PET-OMat-S+D3(BJ) (machine-learned potential) predicts that InAl₂YN₄ (space group No. 25) has a formation energy per atom of -1.0 eV/atom.
PBE+U gives VNiNa₂F₇ (space group No. 74) a formation energy per atom of -2.9 eV/atom.
DFT (PBE) predicts that MoO2Se (space group P4/mmm) has a formation energy per atom of -1.2 eV/atom.
DFT (PBEsol) predicts that CuRh (space group No. 221) has a formation energy per atom of 0.2 eV/atom.
SevenNet-0 (machine-learned potential) predicts that TiCo₂RuSi₄ (space group No. 166) has a formation energy per atom of -0.6 eV/atom.
DFT (PBE) predicts that Fe₄Ba₃Ge₁₆ (space group No. 139) has a formation energy per atom of -0.2 eV/atom.
rSCAN predicts that InZn₂Zr (space group No. 123) (remark: doubtful: it includes the strain energy of another functional's geometry) has a formation energy per atom of -0.4 eV/atom.
r2SCAN+rVV10 predicts that SnHfS4 (space group P-3m1) has a formation energy per atom of -1.2 eV/atom.
SevenNet-l3i5 (machine-learned potential) gives TaLuO₄ (space group No. 30) a formation energy per atom of -3.3 eV/atom.
SevenNet-l3i5 (machine-learned potential) gives alpha-GaPO₄ (space group No. 152) a formation energy per atom of -2.1 eV/atom. In experiments on it, the formation enthalpy is -1413 kJ/mol (trigonal).
PET-OMAD-S (machine-learned potential) predicts that ordered Y₃In₀.₅Ga₀.₅N₄ (space group No. 12) has a formation energy per atom of -1.4 eV/atom.
DFT (PBEsol) gives Ta₂N (space group No. 162) a formation energy per atom of -1.1 eV/atom. Experiment gives it a formation enthalpy of -270.7 kJ/mol, or -0.9352 eV/atom (298.15 K, combustion bomb calorimetry).
r2SCAN+D3(BJ) predicts that ordered In₀.₂₅Ga₀.₇₅Se (space group No. 156) has a formation energy per atom of -0.7 eV/atom.
MACE-MPA-0 (machine-learned potential) predicts that ordered Mg₀.₅Zn₀.₅O (space group No. 156) (ordered P3m1 structure with 17% unlike-atom pairs) has a formation energy per atom of -2.2 eV/atom.
PET-OMat-S (machine-learned potential) gives MoFe₂ (space group No. 194) a formation energy per atom of 0.0 eV/atom.
PET-OMat-S (machine-learned potential) predicts that PdPt₃Co₂Si₃ (space group No. 38) has a formation energy per atom of -0.5 eV/atom.
DFT (PBE) gives ordered Mg₀.₈Cd₀.₂Te (space group No. 160) a formation energy per atom of -0.8 eV/atom.
DFT (LDA) predicts that AlB₃N₄ (space group No. 44) has a formation energy per atom of -1.1 eV/atom.
DFT (PBE) predicts that Al₂BiLaO₆ (space group No. 164) has a formation energy per atom of -2.5 eV/atom.
PBE+U gives Mo₂CoCsO₈ (space group No. 2) a formation energy per atom of -2.0 eV/atom.
DFT (PBEsol) gives CuNi₂Co (space group No. 160) (remark: doubtful: it includes the strain energy of another functional's geometry) a formation energy per atom of 0.1 eV/atom.
DFT (PBE) predicts that AlCuAgNi (space group No. 216) has a formation energy per atom of -0.1 eV/atom.
DFT (PBE) predicts that a 2D sheet of ordered Sc₂Se₀.₅S₂.₅ has a formation energy per atom of -1.7 eV/atom.
PET-OMAD-S (machine-learned potential) predicts that SrSiAs (space group No. 146) has a formation energy per atom of -0.5 eV/atom.
PBE+U predicts that MnFeTa2O8 (space group Cm) has a formation energy per atom of -2.7 eV/atom.
PBEsol+D3(BJ) predicts that BiCaS₂F (space group No. 129) has a formation energy per atom of -2.0 eV/atom.
DFT (PBE) gives SnNi₂Nd₆ (space group No. 71) a formation energy per atom of -0.3 eV/atom.
MACE-MPA-0 (machine-learned potential) gives MnCd (space group Pm-3m) (remark: not the ground state) a formation energy per atom of 0.3 eV/atom.
DFT (PBEsol) gives IrRuK₄O₆ (space group No. 5) (remark: doubtful: it includes the strain energy of another functional's geometry) a formation energy per atom of -1.2 eV/atom.
PBE+D3(BJ) gives ReHf₃S₈ (space group No. 187) a formation energy per atom of -1.2 eV/atom.
PET-MAD-S 1.6 (machine-learned potential) gives Zn₃MgSb₂S (space group No. 123) a formation energy per atom of -0.1 eV/atom.
PBE+D3 predicts that Ba₂H₃NSe₆ (space group No. 189) has a formation energy per atom of -0.6 eV/atom.